DFT results

formula; space group; method; remark; result; experiment
Bi2IrRhZr2; No. 122; hybrid DFT (HSE06); -; calculated lowest direct bandgap 1.42 eV; -
Na2HfF6 (sodium hexafluorohafnate); No. 14; hybrid DFT (HSE06); -; calculated lowest direct bandgap 9.33 eV; -
PdCs3H3; No. 123; DFT (r2SCAN); -; calculated lowest direct bandgap 1.59 eV; -
K2SrSb2O7; C2/c; DFT (r2SCAN); -; calculated lowest direct bandgap 2.85 eV; -
ZrIBr; Pnma; hybrid DFT (HSE06); -; calculated lowest direct bandgap 0.91 eV; -
TaRbB2O6; No. 31; hybrid DFT (HSE06); -; "calculated lowest direct bandgap 5.46 eV; calculated band gap with SOC 5.12 eV"; -
LiTaWO6; P42nm; hybrid DFT (HSE06); -; "calculated lowest direct bandgap 3.25 eV; calculated band gap with SOC 3.25 eV"; -
HfSe3; P21/m; hybrid DFT (HSE06); -; calculated lowest direct bandgap 1.37 eV; -
MgLi2F4; No. 65; hybrid DFT (HSE06); -; calculated lowest direct bandgap 10.01 eV; -
N2O4Cl2F4; No. 6; hybrid DFT (HSE06); -; calculated lowest direct bandgap 4.52 eV; -
BeKAs; No. 194; hybrid DFT (HSE06); -; calculated lowest direct bandgap 1.83 eV; -
NbON; I41md; hybrid DFT (HSE06); -; calculated lowest direct bandgap 2.48 eV; NbON (P21/c): band gap 2.1 eV (film)
CaAs2O6; P-31m; hybrid DFT (HSE06); -; calculated lowest direct bandgap 5.97 eV; -
SnNaP; No. 156; hybrid DFT (HSE06); -; calculated lowest direct bandgap 1.93 eV; -
SnCsIBr2; No. 127; hybrid DFT (HSE06); -; calculated lowest direct bandgap 0.83 eV; SnCsIBr2 (alloy, Pm-3m): band gap 1.65 eV (optical absorption onset)
AsTeI; R3m; HSE06+D3; -; "calculated lowest direct bandgap 1.49 eV; ρ 6.10 g/cm3; energy relative to competing phases 13 meV/atom"; -
PdZnBi2O6; No. 14; hybrid DFT (HSE06); -; "calculated lowest direct bandgap 1.90 eV; calculated band gap with SOC 1.82 eV"; -
Cs2S2; Immm; hybrid DFT (HSE06); -; calculated lowest direct bandgap 2.95 eV; -
Mg2CuI2Br3; No. 11; DFT (r2SCAN); -; calculated lowest direct bandgap 2.68 eV; -
MoCs3N3; No. 12; hybrid DFT (HSE06); -; calculated lowest direct bandgap 2.24 eV; -
Ga2Te11N2H4; No. 1; HSE06+D3; -; "calculated lowest direct bandgap 1.34 eV; ρ 5.81 g/cm3; energy relative to competing phases 26 meV/atom"; -
SnLi2F4; No. 12; r²SCAN+rVV10; -; calculated lowest direct bandgap 2.66 eV; -
thortveitite-type cadmium pyrovanadate; -; hybrid DFT (HSE06); -; calculated lowest direct bandgap 4.21 eV; -
TiPN3; No. 15; hybrid DFT (HSE06); -; calculated lowest direct bandgap 2.54 eV; -
Ruddlesden–Popper Sr3Ti2O7; I4/mmm; hybrid DFT (HSE06); -; calculated lowest direct bandgap 3.73 eV; -
KF3; No. 166; hybrid DFT (HSE06); -; "calculated lowest direct bandgap 4.64 eV; ρ 1.83 g/cm3; energy relative to competing phases 80 meV/atom"; -
BeP2N4 (beryllium phosphorus nitride); No. 227; hybrid DFT (HSE06); -; "calculated lowest direct bandgap 5.31 eV; ρ 4.04 g/cm3; energy relative to competing phases 228 meV/atom"; -
HBO2 (metaboric acid); No. 146; hybrid DFT (HSE06); -; calculated lowest direct bandgap 8.76 eV; -
PbZrP2O8; No. 119; hybrid DFT (HSE06); -; calculated lowest direct bandgap 2.92 eV; -
CdHoCsTe3; No. 63; hybrid DFT (HSE06); 4f levels left out; calculated lowest direct bandgap 2.30 eV; -
Li3HSe; No. 194; hybrid DFT (HSE06); -; calculated lowest direct bandgap 4.71 eV; -
wolframite-type magnesium tungstate; No. 13; hybrid DFT (HSE06); -; "calculated lowest direct bandgap 5.04 eV; ρ 6.89 g/cm3; energy relative to competing phases -83 meV/atom"; band gap 4.06 eV (wolframite, direct, optical absorption), density 6.89 g/cm³